1. C1 Pb1 Si1 Sn1 in Pmn2_1, No. 31: PBEsol volume per atom 19.9 Å^3/atom
2. As2 Mg3 P2 Sb2 in P-42m, No. 111, 2/2 SL: vdW-DF-cx volume per atom 27.4 Å^3/atom
3. Cs2MgCdBr6 in P-3m1, 1 + 1 superlattice: LAK volume per atom 34.2 Å^3/atom
4. ordered GaP0.5As0.5 in Cm, No. 8: GFN1-xTB (tight binding) volume per atom 23.2 Å^3/atom
5. Al1 As3 Ga2 In1 Sb1 in R3m, No. 160, 2/2 SL: SevenNet-0+D3(BJ) (machine-learned potential) volume per atom 25.6 Å^3/atom
6. Au1 Cs1 O1 in Cmcm, No. 63: r2SCAN+D3(BJ) volume per atom 29.8 Å^3/atom [measured: Au1 Cs1 O1 (I4/mmm): volume 26.54 Å³/atom (diffraction)]
7. Al2 La1 O6 Sc1 in P4/mmm, No. 123, 1/1 SL: r²SCAN volume per atom 10.1 Å^3/atom
8. Ga1 Se1 Te1 Tl1 in R3m, No. 160: LDA volume per atom 29.3 Å^3/atom
9. As1 Ga3 P1 Sb1 in Pmm2, No. 25, 1/1 SL: PBEsol volume per atom 23.6 Å^3/atom
10. As4 Mo2 Nb1 Ta1 in P-1, No. 2, 2/2 SL: PBE volume per atom 17.3 Å^3/atom
11. C1 Ti1 W1 in P3m1, No. 156: MACE-MPA-0 (machine-learned potential) volume per atom 12.4 Å^3/atom
12. Ni3Sn2Bi2 in Cm: PBEsol volume per atom 18.9 Å^3/atom
13. half-Heusler TiNiSn in F-43m, No. 216: PBE volume per atom 17.5 Å^3/atom [measured: volume 17.44 Å³/atom (diffraction)]
14. InGaN2 in I-42d: PBE volume per atom 13.8 Å^3/atom
15. Al1 Ga2 In1 P4 in P222_1, No. 17, 2/2 SL: PBE volume per atom 22.1 Å^3/atom
16. CoNiSi4 in P4/nmm, 2 + 2 superlattice: PBE volume per atom 13.0 Å^3/atom
17. ordered Ga0.5Al0.5P in P-4m2, No. 115: revPBE volume per atom 21.2 Å^3/atom
18. Mg3Sb2 in P-3m1: PET-MAD-S 1.6 (machine-learned potential) volume per atom 26.1 Å^3/atom [measured: volume 26.18 Å³/atom (diffraction)]
19. InGaPAs in Pmm2, 1 + 1 superlattice: PET-OMAD-S (machine-learned potential) volume per atom 24.0 Å^3/atom
20. Hg1 O3 Pb1 in R-3c, No. 167: MACE-MPA-0 (machine-learned potential) volume per atom 14.9 Å^3/atom
21. Hf1 O6 Pb2 Zr1 in P4mm, No. 99, 2/2 SL: PBEsol volume per atom 14.2 Å^3/atom
22. Cd2 Mg1 Te4 Zn1 in Cm, No. 8: PBE volume per atom 34.1 Å^3/atom
23. ordered W0.5Mo0.5N in P6_3/mmc, No. 194: MACE-MPA-0 (machine-learned potential) volume per atom 9.9 Å^3/atom
24. ordered HgS0.75Se0.25 in Amm2, No. 38: PET-OMat-S (machine-learned potential) volume per atom 27.9 Å^3/atom
25. Cl1 N1 Th1 in P4/nmm, No. 129: PBEsol volume per atom 18.8 Å^3/atom
26. Si3CSn2 in I-4m2: PBEsol volume per atom 20.1 Å^3/atom
27. Ag in Fm-3m, No. 225: PW91 volume per atom 17.9 Å^3/atom [measured: volume 17.05 Å³/atom (293 K, diffraction)]
28. C2 Hf3 N2 Zr1 in Pm, No. 6: PET-MAD-S 1.6 (machine-learned potential) volume per atom 12.2 Å^3/atom
29. vacancy-ordered double perovskite Cs2SnCl6: PBEsol volume per atom 30.7 Å^3/atom [measured: volume 30.77 Å³/atom (diffraction)]
30. Ge4 S3 Se4 Te1 in P3m1, No. 156: rev-vdW-DF2 volume per atom 22.3 Å^3/atom
31. Al1 Ga1 In2 P4 in P-4m2, No. 115, 2/2 SL: GFN1-xTB (tight binding) volume per atom 23.8 Å^3/atom
32. C1 Hg1 Mn6 N1 Zn1 in P4mm, No. 99, 1/1 SL: MACE-MPA-0 (machine-learned potential) volume per atom 12.1 Å^3/atom